Simulation summary

formula & space group & system & method & remark & result & lab value \\
\hline
La$_{9}$In$_{3}$N$_{2}$ & No. 164 & - & AM05 & - & electronic density of states near the Fermi level (within about 0.4 eV) 0.897 states/eV per atom & - \\
ordered Mg$_{0.25}$Zn$_{0.75}$O & No. 11 & - & r2SCAN & - & calculated energy band gap 2.28 eV & Mg0.25Zn0.75O (alloy, P63mc): band gap = 3.83 eV (film, optical absorption) \\
In$_{5}$GaP$_{3}$As$_{3}$ & No. 8 & neutral interstitial F atom (F$_\text{i}$), 36-atom cell, from the pure elements & SevenNet-l3i5 (machine-learned potential) & - & defect formation energy -2.58 eV & - \\
ordered Ti$_{2}$Mo$_{0.5}$W$_{0.5}$SeTe$_{5}$ & No. 8 & - & HSE06 & doubtful: it includes the strain energy of another functional's geometry & formation energy -0.55 eV/atom & - \\
In$_{3}$PAsSb & No. 6 & substitutional S on the As site (S$_\text{As}$) (site 1 of 2), 1 in 4 & TM & doubtful & substitution energy -0.16 eV & - \\
Cu$_{2}$FeAlO$_{4}$ & No. 164 & - & r2SCAN & - & cell length a 2.923 Å; cell parameter along the c axis 11.43 Å; mass density 5.379 g/cm3; mean nearest-neighbour (NN) spacing 1.868 Å; shortest interatomic distance 1.821 Å & - \\
Cr$_{3}$Mn$_{3}$O$_{8}$ & No. 12 & - & PBEsol+DMFT & not the ground state & long-time d-shell moment in the paramagnet (maximum over sites) 4.810 μ_B; max. instantaneous d moment 4.829 μ_B & - \\
Sc$_{2}$Pd$_{2}$Ga(100) surface & No. 71 & 8.5 Å film & PBEsol & - & E$_{surf}$ 1.61 J/m2 & - \\